Al5As4Sb (space group I-4m2)
functional: HSE06 hybrid DFT
theoretical smallest direct gap: 1.916 eV

RuIr2VO8 (space group #35)
functional: r2SCAN meta-GGA
density of states within about 0.4 eV of the Fermi level: 0.384 states/eV per atom
spin polarisation near the Fermi level: 25.63 %
largest spin moment on one atom: 0.841 μB

ordered Al0.75Ga0.25P (space group #8), (010) slab, 9.6 Å thick film
functional: DFT (PBEsol)
ionization energy: 5.72 eV

NaBiS2 (space group R-3m), (11-20) surface, 16.3 Å film
functional: PBE+D3(BJ)
remark: doubtful: it includes the strain energy of another functional's geometry
surface energy: 0.83 J/m2

RuPb2 (space group #136), (100) slab, 16.8 Å thick film
functional: r2SCAN+SOC
remark: doubtful: it includes the strain energy of another functional's geometry
surface energy: 1.05 J/m2

Cs2PtC2 (space group #164), (11-20) slab, 11.5 Å thick film
functional: DFT-LDA
ionization energy: 2.23 eV

ScIn3O6 (space group #146)
functional: DFT (PBE)
energy of formation: -2.01 eV/atom

CdI2-type platinum(IV) selenide, isolated sheet, layer count 2
functional: PBE+D3(BJ)
cleavage energy: 0.70 J/m2

Na2PdC2 (space group #164), Pd_{Na}^{×}, -2% biaxial epitaxial strain on (0001) (ordered-phase indexing), 30-atom simulation cell
functional: r2SCAN meta-GGA
largest spin moment on one atom: 0.309 μB

diamond-cubic germanium, (001) slab, slab thickness 9.9 Å, H-passivated
functional: PBE+D3(BJ)
electron affinity: 3.62 eV

wurtzite-stannite MgCu2SiSe4
functional: DFT (PBEsol)
lattice constant a: 7.939 Å
lattice constant b: 6.731 Å
lattice constant c: 6.478 Å
density: 4.752 g/cm³
mean distance to the nearest neighbour: 2.355 Å
mean distance from Mg to its 4 nearest neighbours: 2.590 Å
measured: a = 7.953, b = 6.797, c = 6.507 Å (single crystal, 293 K, single-crystal X-ray diffraction, on the paper's own axes), density = 4.676 g/cm³ (orthorhombic, single crystal, calculated from X-ray cell)

ordered Ge0.5Si2.5N4 (space group #6), V_{N}^{×} (site 7 of 8), 28-site supercell, all Δμ = 0 relative to the elemental phases
functional: rVV10
remark: doubtful: it includes the strain energy of another functional's geometry
defect formation energy: 2.88 eV

indium monoantimonide, (100) surface slab, thickness of about 8 Å, with substitution of the outermost Sb by P
functional: DFT (PBEsol)
work function: 4.51 eV

rock-salt hafnium(IV) carbide, H_{i}^{×}, supercell of 32 atoms, under hafnium-rich conditions
functional: DFT (PBEsol)
remark: doubtful: it includes the strain energy of another functional's geometry
defect formation energy: 0.67 eV

sinoite (disilicon dinitride oxide), (110) slab, 9.4 Å thick film
functional: r2SCAN meta-GGA
mean distance to the nearest neighbour: 1.647 Å
distance between the film's outermost nuclei: 7.792 Å
shortest distance between two atoms: 1.597 Å

SnGePI (space group #31), isolated sheet, thickness 1 layer
functional: rev-vdW-DF2
mean distance to the nearest neighbour: 2.648 Å
height between the outermost atoms: 9.499 Å
lattice constant a: 3.951 Å
lattice constant b: 4.563 Å

palladium (space group #225), (001) slab, 9.7 Å thick film
functional: PET-MAD-S 1.6 (machine-learned potential)
surface energy: 1.74 J/m2
measured: Pd (fcc, Fm-3m): mean surface energy = 2.1 J/m²

ZnSnO3 (space group C2/m), (001) surface, 15.1 Å film
functional: DFT (PBE)
remark: doubtful: it includes the strain energy of another functional's geometry
surface energy: 0.83 J/m2

ordered Ga0.5Al0.5As (space group #8)
functional: r2SCAN meta-GGA
lattice constant a: 14.89 Å
lattice constant b: 4.004 Å
lattice constant c: 6.924 Å

ordered In0.5Ga1.5S3 (space group #146)
functional: HSE06 hybrid DFT
theoretical widest gap near the Fermi level: 1.274 eV
theoretical gap between filled and empty levels: 1.274 eV

BaSrZr2O6 (space group #121), (100) slab, 8.8 Å thick film
functional: DFT (PBE)
electron affinity: 2.15 eV

VCoNiSi6 (space group #107), (100) slab, 7.2 Å thick film
functional: r2SCAN meta-GGA
theoretical band gap: 0.00 eV

CdI2-type platinic oxide, isolated sheet, thickness 1 layer
functional: PBE+D3(BJ)
electron affinity: 5.26 eV

AgCu (space group P4/nmm), (001) surface, 21.5 Å film
functional: r2SCAN meta-GGA
work function: 4.37 eV

Sn2PbGe8Si3 (space group #8)
functional: PET-OMat-S (machine-learned potential)
energy of formation: 0.11 eV/atom

TiPtSe3Te, I_{Te} in a sheet, 1/6 substitution
functional: DFT (PBEsol)
lattice constant a: 3.590 Å
lattice constant b: 6.070 Å
height between the outermost atoms: 3.816 Å
mean distance from the doped site to its 3 nearest neighbours: 3.026 Å
change in area per atom: 0.019 %

ScBAs2 (space group #8)
functional: DFT (PBE)
lattice constant a: 15.40 Å
lattice constant b: 3.455 Å
lattice constant c: 8.260 Å

BiSbSe2Te (space group #12)
functional: PBE+D3(BJ)
energy of formation: -0.25 eV/atom

boron monophosphide (space group #194), isolated sheet, layer count 5
functional: HSEsol
theoretical smallest direct gap: 0.304 eV
measured: BP (F-43m): smallest direct gap = 4.25 eV (film, photo- and electroreflectance)

Co2HfSi2 (space group #139), Fe_{Co}, 10% Fe-doped
functional: DFT (PBEsol)
lattice constant a: 3.700 Å
lattice constant c: 9.484 Å
mean distance from the doped site to its 4 nearest neighbours: 2.207 Å
change in volume per atom: 0.205 %

lonsdaleite (carbon), (10-11) slab, slab thickness 4.8 Å, H-passivated
functional: PBE+D3
theoretical smallest direct gap: 3.032 eV
measured: bulk C (diamond): smallest direct gap = 7.3 eV (E0' transition)

ordered NiGe0.5Si0.5 (space group #4), (001) slab, 13.8 Å thick film
functional: DFT (PBE)
work function: 4.57 eV